Calculated properties

Within PET-MAD-S 1.6 (machine-learned potential), trigonal KRhSe2 in P-3m1, #164 is found to have a V/N of 23.0 Å³/atom.
Within GGA-PBEsol, hexagonal beryllium oxide in P63/m, #176 is found to have a V/N of 8.1 Å³/atom. Experimentally, BeO (P63mc) has a volume of 6.90 Å³/atom (diffraction).